Calculated properties

compound & symmetry & system & theory & remark & result & experiment \\
\hline
CoPt3 & Pm-3m & Hf substituting for Co, 1 in 8 & r²SCAN+rVV10 & - & D(E) averaged from about 0.4 eV below to about 0.4 eV above EF 0.769 states/eV per atom; spin polarization P close to the Fermi level -12.02 %; net magnetic moment of the simulation cell (spin only) 20.62 μB; largest single-site spin moment (m_max) 2.318 μB & - \\
ZrTa2NbN4 (zirconium tantalum niobium nitride) & P4mm, tetragonal & Sn dopant on a Zr site, 1 out of 4 & r²SCAN+SOC & - & substitution energy E_sub 6.49 eV & - \\
Hf4CuS8 (hafnium copper sulfide) & I-4m2, tetragonal & neutral Hf vacancy, supercell size: 26 atoms & DFT (PBEsol) & - & D(E) averaged from about 0.4 eV below to about 0.4 eV above EF 0.349 states/eV per atom & - \\
ordered Hf0.5Ti0.5Si2 (1 1 0) & F222, orthorhombic & film thickness 6.3 Å & DFT (r2SCAN) & doubtful: it includes the strain energy of another functional's geometry & surface energy per unit area 2.19 J m-2 & - \\
CaP4 (calcium phosphide) & P21/c, monoclinic & (0 1 0) face, film thickness 12.9 Å & vdW-DF3-opt2 & doubtful: it includes the strain energy of another functional's geometry & surface energy per unit area 0.91 J m-2 & - \\
auricupride (AuCu3) & - & Fe dopant on a Cu site, 1 out of 24 & DFT (r2SCAN) & - & substitution energy E_sub 0.64 eV & - \\
SnGe4C (1 0 0) & I-4m2, tetragonal & hydrogen-terminated film, 3.8 Å thick & r²SCAN+SOC & - & electron affinity χ 3.90 eV & - \\
Ta4SiSe8 (0 0 1) & F-43m, cubic & film thickness 10.3 Å & r²SCAN+SOC & - & VBM depth below vacuum 4.47 eV & - \\
Sr6Te4SSe & C2/m & - & hybrid DFT (HSE06) & - & heat of formation -2.03 eV per atom & - \\
matlockite-type BaFCl (1 0 0) & - & film thickness 4.4 Å & DFT (r2SCAN) & - & surface energy per unit area 0.40 J m-2 & - \\
ordered Si1.5Ge0.5C (0 1 0) & Cm, monoclinic & film thickness 9.3 Å & DFT (r2SCAN) & - & work function φ 4.54 eV & - \\
intermetallic NiCu4 (1 1 0) & I4/m, tetragonal & film thickness 7.9 Å & DFT (PBEsol) & - & work function φ 4.57 eV & - \\
IrBiSb (iridium bismuth antimonide) & P-1, triclinic & neutral Sb-on-Bi antisite, 36 atoms per supercell, pure elements as reference & DFT (LDA) & doubtful: it includes the strain energy of another functional's geometry & defect formation enthalpy ΔHf -0.42 eV & - \\
intermetallic Fe2RhPd & P4/mmm, tetragonal & neutral Pd-on-Fe antisite, 32 atoms per supercell, pure elements as reference & hybrid DFT (HSE06) & doubtful: it includes the strain energy of another functional's geometry & defect formation enthalpy ΔHf -0.09 eV & - \\
MnCuFeGe3 (manganese copper iron germanide) & Imma, orthorhombic & - & SOGGA & - & magnetic moment per atom 0.43 μ_B/atom & - \\
Mo3Cu4Al4 & Cm & - & hybrid DFT (HSE06) & - & D(E) averaged from about 0.4 eV below to about 0.4 eV above EF 0.332 states/eV per atom & - \\
In2B2PAs3 & Cm, monoclinic & neutral As-on-B antisite (site 1 of 2), 32 atoms per supercell, pure elements as reference & hybrid DFT (HSE06) & doubtful: it includes the strain energy of another functional's geometry & defect formation enthalpy ΔHf 0.51 eV & - \\
SrCuMnTe3 & P21/m & - & MACE-MPA-0 (machine-learned potential) & - & atomic volume 28.1 Å³ per atom & - \\
HfTaV2Ge2 & P4mm & Ti substituting for Hf, 1 in 4 & r²SCAN+D3(BJ)-ATM & - & D(E) averaged from about 0.4 eV below to about 0.4 eV above EF 0.435 states/eV per atom & - \\
layered perovskite strontium orthotitanate & - & - & hybrid DFT (HSE06) & - & computed band-gap energy 3.55 eV & band gap 3.52 eV (powder, 295 K, diffuse reflectance) \\
Ruddlesden-Popper Ba2SnO4 & I4/mmm & Rb substituting for Ba, 1 in 10 & DFT (r2SCAN) & - & net magnetic moment of the simulation cell (spin only) 1 μB; largest single-site spin moment (m_max) 0.121 μB & - \\
Sn2PbGeSeTe3 & Pm, monoclinic & - & DFT (r2SCAN) & - & computed band-gap energy 0.37 eV & - \\
Ti4Ag3 & I4/mmm & - & PET-OMat-S (machine-learned potential) & - & elastic tensor component C44 59.67 GPa; Poisson's ratio νH in the Hill approximation 0.328; isotropic aggregate VP 4.600 km s⁻¹; polycrystalline transverse sound velocity 2.330 km s⁻¹; Debye temperature from elastic constants 300.0 K & - \\
Pb4Cd3SeTe6 & P-1, triclinic & Na dopant on a Cd site (site 2 of 2), 1 out of 6 & hybrid DFT (HSE06) & - & computed largest energy gap near the Fermi level 0.782 eV; computed occupied-unoccupied gap 0.000 eV & - \\
intermetallic La2PtAl & R3m, rhombohedral & - & DFT (r2SCAN) & - & a 4.575 Å; lattice parameter c 16.87 Å & - \\
ScTeSe4 & C2/m & sheet, 1 layer & HSE12s+SOC & - & computed band-gap energy 0.00 eV & - \\
SrCa5HfO8 (strontium calcium hafnium oxide) & Immm, orthorhombic & - & DFT (LDA) & - & electron effective mass m* 0.67 m_0 & - \\
intermetallic MnNi3Zn2 (10-10) & P-3m1, trigonal & film thickness 3.5 Å & DFT (r2SCAN) & - & work function φ 4.19 eV & - \\
intermetallic Sc4TiAl3 & P4/mmm, tetragonal & neutral Sc vacancy, 32 atoms per supercell, pure elements as reference & DFT (r2SCAN) & doubtful: it includes the strain energy of another functional's geometry & defect formation enthalpy ΔHf 2.38 eV & - \\
MgAl2O4 (magnesium aluminum oxide) & Cmcm, orthorhombic & P dopant on an O site (next to 2 Al and 2 Mg), 1 out of 40 & BEEF-vdW & - & net magnetic moment of the simulation cell (spin only) 1.002 μB; largest single-site spin moment (m_max) 0.357 μB & - \\
InGaAlSb3 & Amm2 & (010) surface, 8.7 Å film & DFT (PBEsol) & - & surface energy per unit area 0.49 J m-2 & - \\
ordered Hf1.5Zr0.5C & R-3m, rhombohedral & Sc dopant on a Hf site, 1 out of 12 & DFT (PBEsol) & - & D(E) averaged from about 0.4 eV below to about 0.4 eV above EF 0.509 states/eV per atom & - \\